First-principles data

According to PBE+D3(BJ), 1T-SnSSe ((0001) biaxial strain, ε = -2.4%) has a lattice constant a of 3.665 Å, a lattice constant c of 6.039 Å, a density of 5.432 g/cm³, a mean distance to the nearest neighbour of 2.618 Å, a shortest distance from Sn to its first shell of neighbours of 2.589 Å and a longest distance from Sn to its first shell of neighbours of 2.677 Å.
According to DFT-PBE, orthorhombic Fe4RbBaAs4 (Cmmm, #65) (spin-paired calculation) has a lattice constant a of 5.490 Å, a lattice constant b of 13.37 Å, a lattice constant c of 5.488 Å, a density of 6.148 g/cm³ and a mean distance to the nearest neighbour of 2.543 Å.
At the DFT-PBEsol level, tetragonal AlGaIn2N4 (I-4, #82) shows a lattice constant a of 4.732 Å, a lattice constant c of 9.280 Å, a density of 6.111 g/cm³, a mean distance to the nearest neighbour of 1.971 Å, a shortest distance from Al to its first shell of neighbours of 1.899 Å and a longest distance from Al to its first shell of neighbours of 1.899 Å.
At the DFT-PBEsol level, tetragonal GaMnCu2Se4 (I-4, #82) (uniaxial strain ε = -0.5% along [001]) shows a lattice constant a of 5.534 Å, a lattice constant c of 11.13 Å, a density of 5.529 g/cm³, a mean distance to the nearest neighbour of 2.388 Å, a shortest distance from Ga to its first shell of neighbours of 2.428 Å and a longest distance from Ga to its first shell of neighbours of 2.428 Å.
According to DFT-PBEsol, tetragonal Bi2TaK3O9 (P4/mmm, #123) has a lattice constant a of 4.124 Å, a lattice constant c of 12.40 Å, a density of 6.771 g/cm³ and a mean distance to the nearest neighbour of 2.208 Å.
At the DFT-PBE level, orthorhombic FeY3As3 (Cmce, #64) shows a lattice constant a of 17.63 Å, a lattice constant b of 6.013 Å and a lattice constant c of 11.95 Å.
According to DFT-PBEsol, orthorhombic ordered Ge0.5Si0.5O2 (Cmmm, #65) ((001) biaxial strain, ε = +3%) has a lattice constant a of 6.244 Å, a lattice constant b of 6.313 Å, a lattice constant c of 2.742 Å, a density of 5.061 g/cm³, a mean distance to the nearest neighbour of 1.823 Å and a shortest distance from O to its first shell of neighbours of 1.791 Å.
Experimentally, unstrained Pd2SrAs2 (ThCr2Si2-type, collapsed tetragonal, I4/mmm) has a = 4.376, c = 10.167 Å (powder XRD). According to DFT-r2SCAN, tetragonal Pd2SrAs2 (I4/mmm, #139) ((001) biaxial strain, ε = +1%) has a lattice constant a of 4.439 Å, a lattice constant c of 10.21 Å, a density of 7.429 g/cm³, a mean distance to the nearest neighbour of 2.723 Å, a shortest distance from As to its first shell of neighbours of 2.555 Å and a longest distance from As to its first shell of neighbours of 2.560 Å.
According to DFT-PBE, rhombohedral ordered InTe0.5S0.5 (R-3m, #166) has a lattice constant a of 4.249 Å, a lattice constant c of 20.66 Å, a density of 6.002 g/cm³, a mean distance to the nearest neighbour of 2.950 Å, a shortest distance from Te to its first shell of neighbours of 3.103 Å and a longest distance from Te to its first shell of neighbours of 3.103 Å.
Measurements on AgSbSe2 (halite, Fm-3m) find a density of 6.6 g/cm³. At the DFT-r2SCAN level, AgSbSe2 (P4/mmm) shows a lattice constant a of 4.089 Å, a lattice constant c of 5.623 Å, a density of 6.843 g/cm³, a mean distance to the nearest neighbour of 2.812 Å, a shortest distance from Ag to its first shell of neighbours of 2.812 Å and a longest distance from Ag to its first shell of neighbours of 2.892 Å.
According to DFT-PBEsol, PbHf3O4H6 (Fm-3m) (at 12 GPa) (remark: doubtful) has a lattice constant a of 10.29 Å.
As measured, LaSb (Fm-3m) has a = 6.49 Å (rock salt). At the DFT-PBEsol level, NaCl-type LaSb shows a lattice constant a of 6.452 Å, a density of 6.447 g/cm³ and a mean distance to the nearest neighbour of 3.226 Å.
According to rev-vdW-DF2, tetragonal Sn3ZnO4 (P4mm, #99) has a lattice constant a of 3.869 Å, a lattice constant c of 9.449 Å, a density of 5.700 g/cm³ and a mean distance to the nearest neighbour of 2.157 Å.
According to DFT-PBEsol, Ga3AlAs4 (Pm) (-1% biaxial strain in the (001) plane) has a lattice constant a of 6.871 Å, a lattice constant b of 3.975 Å, a lattice constant c of 13.27 Å, a density of 4.912 g/cm³, a mean distance to the nearest neighbour of 2.443 Å and a shortest distance from As to its first shell of neighbours of 2.439 Å.
At the DFT-PBEsol level, Ag3Cu3SnSb (Pmm2) (at 4 GPa) shows a lattice constant a of 4.427 Å, a lattice constant b of 5.729 Å, a lattice constant c of 4.996 Å, a density of 9.889 g/cm³, a mean distance to the nearest neighbour of 2.743 Å and a shortest distance from Ag to its first shell of neighbours of 2.724 Å.
According to DFT-PBEsol, orthorhombic SnLi4SiP4 (Amm2, #38) has a lattice constant a of 10.36 Å, a lattice constant b of 3.225 Å, a lattice constant c of 10.79 Å, a density of 2.750 g/cm³ and a mean distance to the nearest neighbour of 2.397 Å.
According to DFT-r2SCAN, Ti3Pb (P63/mmc) (+2.4% biaxial strain in the (0001) plane) has a lattice constant a of 6.099 Å, a lattice constant c of 4.722 Å, a density of 7.660 g/cm³, a mean distance to the nearest neighbour of 2.925 Å, a shortest distance from Ti to its first shell of neighbours of 2.905 Å and a longest distance from Ti to its first shell of neighbours of 3.168 Å.
At the DFT-PBEsol level, Sr3Ir2O7 (C2/m) shows a lattice constant a of 5.473 Å, a lattice constant c of 10.58 Å, a density of 7.981 g/cm³, a mean distance to the nearest neighbour of 2.110 Å and a β of the conventional cell of 104.5 °.
According to DFT-PBEsol, monoclinic ordered Ga1.5Al0.5O3 (Cm, #8) has a lattice constant a of 12.15 Å, a lattice constant b of 3.006 Å, a lattice constant c of 5.775 Å, a density of 5.390 g/cm³, a mean distance to the nearest neighbour of 1.857 Å and a β of the conventional cell of 104.0 °.
Measurements on unstrained PtTe (ZrCl-type rhombohedral, R-3m) find a = 3.961, c = 19.815 Å (200 K, hexagonal setting, single crystal x-ray diffraction). At the rev-vdW-DF2 level, PtTe (R-3m) (+0.5% biaxial strain in the (0001) plane) shows a lattice constant a of 4.006 Å, a lattice constant c of 20.08 Å, a density of 11.52 g/cm³, a mean distance to the nearest neighbour of 2.625 Å, a shortest distance from Te to its first shell of neighbours of 2.625 Å and a longest distance from Te to its first shell of neighbours of 2.625 Å.
According to DFT-PBEsol, monoclinic AlGa2In2P5 (Cm, #8) ((010) biaxial strain, ε = -1%) has a lattice constant a of 13.04 Å, a lattice constant b of 3.993 Å, a lattice constant c of 9.628 Å, a density of 4.191 g/cm³, a mean distance to the nearest neighbour of 2.376 Å and a shortest distance from P to its first shell of neighbours of 2.329 Å.
According to DFT-PBEsol, tetragonal CoLa2O4 (I4/mmm, #139) has a lattice constant a of 3.767 Å, a lattice constant c of 12.66 Å, a density of 7.407 g/cm³, a mean distance to the nearest neighbour of 2.121 Å, a shortest distance from Co to its first shell of neighbours of 1.883 Å and a longest distance from Co to its first shell of neighbours of 1.883 Å.
According to PBE+U, EuNiAs (P63/mmc) has a lattice constant a of 4.072 Å and a lattice constant c of 17.75 Å.
According to DFT-PBE, rhombohedral ZnCdSeTe (R3m, #160) has a lattice constant a of 4.368 Å, a lattice constant c of 21.36 Å, a density of 5.425 g/cm³, a mean distance to the nearest neighbour of 2.578 Å, a shortest distance from Se to its first shell of neighbours of 2.479 Å and a longest distance from Se to its first shell of neighbours of 2.682 Å.
According to DFT-PBEsol, hexagonal AgCo (P-6m2, #187) has a lattice constant a of 2.669 Å, a lattice constant c of 4.470 Å, a density of 10.05 g/cm³ and a mean distance to the nearest neighbour of 2.669 Å.
At the DFT-PBE level, orthorhombic CrY3B7 (Cmcm, #63) shows a lattice constant a of 3.441 Å, a lattice constant b of 15.82 Å and a lattice constant c of 9.349 Å.
At the DFT-PBE level, tetragonal ZrHfSi2O8 (I-4m2, #119) shows a lattice constant a of 6.660 Å, a lattice constant c of 6.018 Å, a density of 5.646 g/cm³, a mean distance to the nearest neighbour of 1.723 Å, a shortest distance from Hf to its first shell of neighbours of 2.142 Å and a longest distance from Hf to its first shell of neighbours of 2.274 Å.
In the lab, Ag2O (Pn-3m) shows a = 4.74 Å (C3 (cuprite type), diffraction) and a density of 7.14 g/cm³ (298 K). According to DFT-PBEsol, cuprite-type Ag2O has a lattice constant a of 4.704 Å, a density of 7.396 g/cm³ and a mean distance to the nearest neighbour of 2.037 Å.
According to DFT-PBE, zeta′-GaAg2 ((0001) biaxial strain, ε = +1%) has a lattice constant a of 7.883 Å, a lattice constant c of 2.926 Å, a density of 9.030 g/cm³, a mean distance to the nearest neighbour of 2.785 Å, a shortest distance from Ga to its first shell of neighbours of 2.743 Å and a longest distance from Ga to its first shell of neighbours of 2.926 Å.
At the DFT-r2SCAN level, monoclinic ThCN (C2/m, #12) ((100) biaxial strain, ε = +2%) shows a lattice constant a of 6.859 Å, a lattice constant b of 4.051 Å, a lattice constant c of 7.523 Å, a density of 8.200 g/cm³, a mean distance to the nearest neighbour of 1.996 Å and a shortest distance from C to its first shell of neighbours of 1.253 Å.
According to DFT-PBE, rhombohedral OsPtLi2O6 (R-3, #148) ((0001) biaxial strain, ε = -3%) has a lattice constant a of 4.983 Å, a lattice constant c of 13.74 Å, a density of 8.348 g/cm³, a mean distance to the nearest neighbour of 1.893 Å, a shortest distance from Os to its first shell of neighbours of 1.920 Å and a longest distance from Os to its first shell of neighbours of 1.920 Å.
At the DFT-PBEsol level, tetragonal ordered Si0.5Ge0.25Sn0.25 (P-4m2, #115) ((001) biaxial strain, ε = +2%) shows a lattice constant a of 4.156 Å, a lattice constant c of 5.683 Å, a density of 4.186 g/cm³, a mean distance to the nearest neighbour of 2.489 Å, a shortest distance from Si to its first shell of neighbours of 2.460 Å and a longest distance from Si to its first shell of neighbours of 2.578 Å.